HSE06+D3(BJ) gives ordered Ga0.875Al0.125Te0.375Se0.625 [P3m1, #156] (+1.5% isotropic strain within the (0001) plane) a calculated minimum direct band gap of 1.022 eV.
revPBE0 gives SrNbNO2 [Ima2, #46] a calculated minimum direct band gap of 3.617 eV. When SrNbNO2 (alloy, I4/mcm) is measured, the band gap is 1.9 eV (optical absorption edge).
optB88-vdW predicts that Cu2CrSe4 [I-42m, #121] (+2% axial strain along [001] at fixed cross-section) (remark: doubtful: the gap is so narrow that the bands may be crossed or inverted) has a calculated minimum direct band gap of 0.439 eV.
HSE06@PBE predicts that Al6AsP5 [Cm] has a calculated minimum direct band gap of 2.447 eV.
evGW0@PBEsol gives MgZnS2 [P-4m2] (+1.5% biaxial strain in the (001) plane) a calculated minimum direct band gap of 4.117 eV.
hybrid DFT (HSE06) gives Cs3SO4Cl [P-43m, #215] a calculated minimum direct band gap of 5.329 eV.
r²SCAN+D3(BJ) predicts that ordered In0.75Ga0.25Te0.5Se0.5 [R3m, #160] has a calculated minimum direct band gap of 0.318 eV.
DFT (LDA) gives ZrSn2S6 [P-31c, #163] a calculated minimum direct band gap of 0.598 eV.
hybrid DFT (HSE06) gives Ag3CuS2 [I41/a, #88] a calculated minimum direct band gap of 2.032 eV. Experiment gives Ag3CuS2 (jalpaite, I41/amd) an optical gap of 1.05 eV (optical reflectance).
DSH predicts that AgZnNbO4 [I-4, #82] has a calculated minimum direct band gap of 5.984 eV.
LC-ωPBE predicts that CaVAsO6 [P312, #149] has a calculated minimum direct band gap of 8.668 eV.
TASK gives SnBr2 [P-3m1, #164] a calculated minimum direct band gap of 3.265 eV. As measured, SnBr2 (Pnma) has a band gap of 3.5 eV (single crystal, 300 K, optical absorption).
WC gives InWN3 [Pmc21] (on the lattice of YWN3) a calculated minimum direct band gap of 0.733 eV.
N12-SX gives a sheet of ordered GeSe0.5Te0.5 (-0.75% in-plane biaxial strain) (remark: doubtful: it relaxed to a cell whose proportions differ from the given one's by over 8%) a calculated minimum direct band gap of 1.221 eV, an energy difference ΔE with respect to the unstrained lattice of 1.137 meV per atom and a mean normal membrane stress (tension positive) of -0.368 N/m.
DFT (LDA) predicts that SrMgS2 [Pmmn] has a calculated minimum direct band gap of 2.198 eV.
HSE12 predicts that NaLi2AcP2 [P-3m1, #164] (+1.6% axial strain along [0001] at fixed cross-section) has a calculated minimum direct band gap of 2.072 eV and a median of the energy distribution of optical transitions of 5.003 eV.
GW (G0W0@HSE06) gives SiBr4 [C2/c, #15] (under an applied pressure of 8 GPa) a calculated minimum direct band gap of 6.384 eV.
DFT (r2SCAN) gives Ga4C3 [R-3m, #166] (keeping the Al4C3 lattice) a calculated minimum direct band gap of 1.817 eV.
M11 predicts that LaClAt2 [R3m, #160] has a calculated minimum direct band gap of 7.580 eV.
r²SCAN+D3(BJ) gives C26H12S8 [P-1, #2] (under an applied pressure of 1 GPa) a calculated minimum direct band gap of 1.377 eV.
vdW-DF3-opt2 predicts that C6H14N4O4Te2 [P-1, #2] has a calculated minimum direct band gap of 1.594 eV.
DSH gives BaNiO3 [P63mc, #186] (+2.25% isotropic strain within the (0001) plane) a calculated minimum direct band gap of 4.077 eV.
hybrid DFT (HSE06) predicts that ZrTiO4 [P-421m] has a calculated minimum direct band gap of 4.017 eV and a hole effective mass mh* harmonically averaged over directions of 2.200 m₀. In experiments on ZrTiO4 (alloy, Pbcn), the band gap is 3.65 eV (diffuse reflectance at room temperature).
DFT (r2SCAN) gives BaCaSnO4 [Cmc21] (on the lattice of BaSrSnO4) a calculated minimum direct band gap of 3.210 eV.
DD-r²SCANH gives C10H4O2Se4 [P-1, #2] (keeping the C10H4O2S4 lattice) a calculated minimum direct band gap of 1.936 eV.
DD-r²SCANH predicts that TiSeO [P31, #144] has a calculated minimum direct band gap of 2.582 eV.
DD-PBE0 predicts that YAu3O6 [C2/m] has a calculated minimum direct band gap of 2.326 eV.
r²SCAN+rVV10 predicts that C22H14N2 [P21/c] has a calculated minimum direct band gap of 2.339 eV.
r²SCANh predicts that Sr3Ca3As4Bi2 [P-62m] has a calculated minimum direct band gap of 1.250 eV.
DD-RSH-CAM predicts that GeF4 [C2/c, #15] has a calculated minimum direct band gap of 13.72 eV.
hybrid DFT (HSE06) predicts that HfSiO4 [I41/amd] (+0.5% uniaxial strain along [001]) has a calculated minimum direct band gap of 7.648 eV, an energy difference ΔE with respect to the unstrained lattice of 0.309 meV per atom and a uniaxial stress (tension positive) of 2.057 GPa.
hybrid DFT (HSE06) predicts that CsKCu2C4 [P4/mmm] (+1.5% biaxial strain in the (001) plane) has a calculated minimum direct band gap of 3.152 eV.